Simulation summary

Task: estimate the vdW-DF-C09 result for NaNiO2 (space group P21/c) (+1.5% shear strain between [100] and [010]).
Answer: total magnetic moment per atom 0.2 Bohr magnetons per atom

Task: estimate the r2SCAN meta-GGA result for monoclinic PtTe<sub>5</sub> (space group P2/m, No. 10) (+3.38% shear strain between [010] and [100]).
Answer: DOS near E<sub>F</sub> (about ±0.2 eV) 0.232 states/eV per atom, strain energy per atom 3.477 meV per atom and shear stress 1.115 GPa

Task: estimate the rVV10 result for monoclinic SrIn<sub>2</sub>I<sub>4</sub> (space group C2/m, No. 12) (-2.4% biaxial strain in the (010) plane).
Answer: strain energy per atom 3.482 meV per atom and average in-plane stress (tensile positive) -0.573 GPa

Q: What does rigid-ion Morse (force field) give for tetragonal TiSiO<sub>4</sub> (titanium orthosilicate) (space group I-4, No. 82) (+1% biaxial strain in the (001) plane)?
A: The strain energy per atom is 1.092 meV per atom and the average in-plane stress (tensile positive) is 0.871 GPa.

Task: estimate the DFT (PBEsol) result for tetragonal In<sub>3</sub>Ga<sub>2</sub>Al<sub>2</sub>As<sub>7</sub> (space group I-4m2, No. 119).
Answer: single-crystal elastic constant C33 93.80 GPa, single-crystal elastic constant C44 42.99 GPa, Poisson's ratio (Voigt–Reuss–Hill average) 0.276, empirically estimated Vickers hardness 5.070 GPa, longitudinal acoustic velocity (polycrystalline average) 4.634 km/s and transverse elastic wave velocity in the polycrystal 2.579 km/s

Q: What does r2SCAN meta-GGA give for tetragonal Ca<sub>2</sub>AuSb (space group P4/mmm, No. 123)?
A: The formation energy from the elements is -0.9 eV/atom.

Task: estimate the AM05 result for Rh2ZnSi (space group P4/mmm) (remark: without LO-TO splitting).
Answer: highest Γ-point phonon frequency 388 cm-1

Task: estimate the HSE06+D3(BJ) result for monoclinic La<sub>2</sub>In<sub>2</sub>Se<sub>5</sub>S (space group Cm, No. 8).
Answer: average volume per atom 29 Å³/atom

As measured, SiO2 (rutile (stishovite), P42/mnm) has a highest zone-centre phonon of 967 cm⁻¹ (Raman scattering).
Q: What does r2SCAN meta-GGA give for tetragonal SiO<sub>2</sub> (silicon(IV) oxide) (space group I4/m, No. 87) (remark: without LO-TO splitting)?
A: The highest Γ-point phonon frequency is 985 cm-1.

Task: estimate the r2SCAN meta-GGA result for tetragonal MgAg<sub>2</sub>Sn (space group P4/mmm, No. 123) (remark: without LO-TO splitting).
Answer: highest Γ-point phonon frequency 223 cm-1

Q: What does BEEF-vdW give for SrAgO2 (space group P4/mmm)?
A: The average volume per atom is 16 Å³/atom.

Task: estimate the DD-r2SCANH result for orthorhombic ordered Sc<sub>0.25</sub>Al<sub>0.75</sub>N (space group Amm2, No. 38) (-2.4% uniaxial strain along [010]).
Answer: theoretical direct band gap 5.006 eV

Q: What does DFT (PBEsol) give for monoclinic ordered FeAl<sub>1.5</sub>Ga<sub>0.5</sub> (space group C2, No. 5) (-1% biaxial strain in the (001) plane)?
A: The average volume per atom is 12 Å³/atom.

Task: estimate the r2SCAN meta-GGA result for In2PAs (space group P3m1) (-2.4% biaxial strain in the (0001) plane).
Answer: strain energy per atom 13.72 meV per atom and average in-plane stress (tensile positive) -3.490 GPa

Q: What does DFT (PBEsol) give for orthorhombic HfTa<sub>3</sub>CN<sub>3</sub> (space group Amm2, No. 38)?
A: The incompressibility is 321 GPa.

Task: estimate the TASK result for tetragonal K<sub>2</sub>TeCl<sub>4</sub>I<sub>2</sub> (space group I4/mmm, No. 139) (at 4.5 GPa).
Answer: theoretical direct band gap 2.604 eV

Q: What does MACE-MPA-0 (machine-learned potential) give for rhombohedral BiFeO3 (space group R3c) (-0.5% uniaxial strain along [0001])?
A: The strain energy per atom is 0.111 meV per atom and the σ (uniaxial, tension positive) is -0.573 GPa.

Q: What does DFT (PBEsol) give for monoclinic Ag<sub>2</sub>PbCl<sub>4</sub> (space group C2/m, No. 12)?
A: The formation energy from the elements is -0.7 eV/atom.

Q: What does r2SCAN meta-GGA give for orthorhombic TaWMo<sub>2</sub> (space group Cmmm, No. 65)?
A: The DOS near E<sub>F</sub> (about ±0.2 eV) is 0.400 states/eV per atom, the mean Fermi velocity ⟨v<sub>F</sub>⟩ is 7.572 10⁵ m/s, the ħω_p (directional average) is 6.918 eV and the mean ρ<sub>0</sub> × λ over crystal directions is 9.543 10⁻¹⁶ Ω m².

Task: estimate the r2SCAN meta-GGA result for tetragonal Al<sub>3</sub>P<sub>2</sub>N (space group P-4m2, No. 115).
Answer: average volume per atom 16 Å³/atom

Task: estimate the MACE-MPA-0 (machine-learned potential) result for monoclinic Nb<sub>2</sub>VWAl<sub>2</sub> (space group C2/m, No. 12).
Answer: average volume per atom 16 Å³/atom

Q: What does LC-ωPBE give for full-Heusler NbFe2Al (space group Fm-3m) (+2% biaxial strain in the (110) plane, other dimensions held)?
A: The theoretical direct band gap is 5.524 eV, the strain energy per atom is 18.67 meV per atom and the average in-plane stress (tensile positive) is 12.49 GPa.

Task: estimate the DFT (PBEsol) result for Ge5C3 (space group Cm) (+2% biaxial strain in the (001) plane, other dimensions held).
Answer: lowest ω<sub>opt</sub>(Γ) (< 0 if imaginary) 78.06 cm-1

Q: What does PET-MAD-S 1.6 (machine-learned potential) give for tetragonal MgZr<sub>2</sub>Rh (space group P4mm, No. 99)?
A: The average volume per atom is 20 Å³/atom.